{"compound": "rhombohedral BN", "space_group": "R3m", "experimental value": "BN (F-43m): volume = 5.91 Å³/atom (diffraction)", "method": "r2SCAN+rVV10", "mean atomic volume [A^3/atom]": 5.9}
{"compound": "orthorhombic SSeSn", "space_group": "Pnma", "method": "r2SCAN+rVV10", "mean atomic volume [A^3/atom]": 24.2}
{"compound": "chalcopyrite CuInSe₂", "experimental value": "volume = 24.24 Å³/atom (diffraction)", "method": "r2SCAN", "mean atomic volume [A^3/atom]": 24.6}
{"compound": "orthorhombic GeLa₄N₂", "space_group": "Cmcm", "method": "r2SCAN", "mean atomic volume [A^3/atom]": 23.2}
{"compound": "triclinic GeHg₁₀S₈Se₄Tc", "space_group": "P1", "method": "r2SCAN+rVV10", "mean atomic volume [A^3/atom]": 26.1}
{"compound": "cubic AuInPtYb", "space_group": "F4̄3m", "method": "PBEsol", "mean atomic volume [A^3/atom]": 19.4}
{"compound": "orthorhombic O₁₂Ru₂W₃", "space_group": "Cmm2", "method": "r2SCAN", "mean atomic volume [A^3/atom]": 11.5}
{"compound": "NaLa3O5", "space_group": "R-3m", "method": "r2SCAN", "mean atomic volume [A^3/atom]": 16.0}